Simulation summary

According to DFT (PBEsol), trigonal IrLiRbCl₆ in P312 (in the CsLiIrCl₆ lattice) has an electronic density of states near the Fermi level (within about 0.2 eV) of 0.766 states/eV per atom, a spin polarisation near the Fermi level of -74.72 % and a highest spin moment of any atom of 0.555 μB. According to DFT (PBEsol), tetragonal Ir₂Sr₂GeSi in P4mm has an electronic density of states near the Fermi level (within about 0.2 eV) of 0.523 states/eV per atom. At the optB88-vdW level, orthorhombic TaHf₂TiSi₄ in Pmmm (+1.5% axial strain along [100] at fixed cross-section) shows an electronic density of states near the Fermi level (within about 0.2 eV) of 0.520 states/eV per atom. According to MS1, orthorhombic MnAg₂BaS₄ in I222 has an electronic density of states near the Fermi level (within about 0.2 eV) of 0.333 states/eV per atom, a spin polarisation near the Fermi level of 75.75 % and a highest spin moment of any atom of 3.220 μB. At the GAM level, tetragonal TaVSi in I4/mmm (in the ZrTaSi lattice) shows an electronic density of states near the Fermi level (within about 0.2 eV) of 1.064 states/eV per atom. At the DFT (PBEsol) level, trigonal Al₃Cu₂Ru in P3̄m1 shows an electronic density of states near the Fermi level (within about 0.2 eV) of 0.308 states/eV per atom, a shear modulus (VRH average) of 65.90 GPa, a Young's modulus E in the Hill approximation of 173.8 GPa, an elastic modulus C11 of 290.2 GPa, an elastic modulus C12 of 114.7 GPa and an elastic modulus C13 of 83.09 GPa. At the DFT (r2SCAN) level, tetragonal SnNiCa in P4/nmm shows an electronic density of states near the Fermi level (within about 0.2 eV) of 0.688 states/eV per atom. At the DFT (r2SCAN) level, orthorhombic SnNi₂Co₂U in Imm2 ((100) biaxial strain, ε = +2.4%) (remark: doubtful: the average over energy may be far from the value at the Fermi level itself, and can even change the other way) shows an electronic density of states near the Fermi level (within about 0.2 eV) of 1.129 states/eV per atom. According to OFR2, Ca3Ag2Ga in P4/mmm (+2% biaxial strain in the (100) plane) has an electronic density of states near the Fermi level (within about 0.2 eV) of 0.598 states/eV per atom. According to MVS, cubic AlCo₂Ta in Fm3̄m has an electronic density of states near the Fermi level (within about 0.2 eV) of 0.207 states/eV per atom, a mean magnitude of the group velocity on the Fermi surface of 4.496 10⁵ m/s, a spin polarisation near the Fermi level of 99.02 % and a highest spin moment of any atom of 1.181 μB. Experiment gives it an ordered moment of 0.75 μB (for Co). At the hybrid DFT (HSE06) level, trigonal Al₆Cu₂AgCo in P3m1 shows an electronic density of states near the Fermi level (within about 0.2 eV) of 0.149 states/eV per atom. At the PBEsol+SOC level, hexagonal Co₂Cu₃Mo in P6̄m2 shows an electronic density of states near the Fermi level (within about 0.2 eV) of 0.936 states/eV per atom, a highest spin moment of any atom of 1.662 μB and a largest single-atom μ_orb (magnitude) of 0.079 μB. At the DFT (PBEsol) level, rhombohedral Mo₂Ti₂HfN₅ in R3̄m shows an electronic density of states near the Fermi level (within about 0.2 eV) of 0.531 states/eV per atom. At the DFT (PBEsol) level, Pb3HgS4 in P4/mmm shows an electronic density of states near the Fermi level (within about 0.2 eV) of 0.105 states/eV per atom. At the r²SCAN+SOC level, monoclinic Nb₂Se₃ in P2₁/m ((100) biaxial strain, ε = +3.6%) shows an electronic density of states near the Fermi level (within about 0.2 eV) of 0.505 states/eV per atom. According to hybrid DFT (HSE06), Sr3Al2Cd4 in C2/m (on the lattice of Sr3Al2Sn4) has an electronic density of states near the Fermi level (within about 0.2 eV) of 0.416 states/eV per atom.